| Compound | Symmetry | System | experiment | Theory | Result |
|---|---|---|---|---|---|
| rubidium tin bromide RbSn2Br5 | I4/mcm | at the r2SCAN+rVV10 geometry | optical gap 3.08 eV (powder, 295 K, diffuse reflectance) | G0W0@r2SCAN | theoretical Eg^dir 4.17 eV |
| Cu2O(SO4) | C2/m | - | formation enthalpy -927.6 kJ/mol (298 K) | MACE-MPA-0 (a learned potential that was trained on PBE), at its own relaxed structure and not DFT's | formation energy per atom -0.87 eV/atom |
| rock-salt SmTe | Fm-3m | 4f electrons not frozen in the core | - | r2SCANh | net magnetic moment μ 3.00 μB per atom |
| CsCl-type NH4Cl | P-43m | - | - | revPBE | volume 10.5 Å³ per atom |